Computed values

MACE-MPA-0 (machine-learned potential) run on MoCo5 (Cmmm), on the lattice of MoPd5 finished: lowest optical phonon at the zone centre (negative if imaginary) = 44.90 cm⁻¹
r2SCAN+D3(BJ) run on Y4Se3SCl4 (Fmm2) (remark: doubtful) finished: hole mass (harmonic mean over directions) = 0.791 m_e
r²SCAN run on Co4NiPd3Si4 (I-42m) (remark: doubtful) finished: formation energy = -0.17 eV/atom
r²SCAN run on Cu2Al3 (P-3m1), -1% uniaxial strain along [11-20] finished: volume = 14.5 Å³/atom
r²SCAN run on NbZr3N4 (Pmmm) finished: formation energy = -1.74 eV/atom
r2SCAN+D3(BJ) run on PtCl3I (C2/m), -1.2% biaxial strain in the (001) plane finished: volume = 25.0 Å³/atom
DFT-LDA run on Hg2ZnSeTe2 (Cm) (remark: doubtful: it includes the strain energy of another functional's geometry) finished: formation energy = -0.24 eV/atom
r²SCAN run on Ir4Sn7Pb (P-43m) finished: volume = 21.9 Å³/atom
r²SCAN run on scheelite-type CaMoO4 (I41/a), +2% uniaxial strain along [001], other dimensions held finished: static dielectric constant = 11.0 [experiment: unstrained CaMoO4 (scheelite, tetragonal, I41/a): static permittivity = 10.79 (ceramic, microwave dielectric measurement)]
PET-OMat-S (machine-learned potential) run on YSc2AlN4 (Cmmm), +1.2% biaxial strain in the (010) plane finished: energy relative to the unstrained cell = 3.045 meV/atom, mean in-plane stress, positive in tension = 3.364 GPa
r²SCAN run on Rb2PdH4 (P42/mnm) finished: formation energy = -0.35 eV/atom
GGA-PBEsol run on Mg2Hf4CN (P-3m1) (remark: without LO-TO splitting) finished: highest zone-center phonon = 612 cm-1
r²SCAN run on GeP2 (Pa-3), at 8 GPa finished: volume = 16.4 Å³/atom
optPBE-vdW run on Na3HgF6 (R3), at 4 GPa (remark: doubtful: the average over energy may be far from the value at the Fermi level itself, and can even change the other way) finished: density of states within about 0.2 eV of the Fermi level = 1.017 states/eV per atom
HSE run on PtAl4Ga (P4/mmm) finished: calculated band gap = 0.00 eV
GGA-PBEsol run on Ga2Al4P3As3 (P3m1) finished: bulk modulus = 78 GPa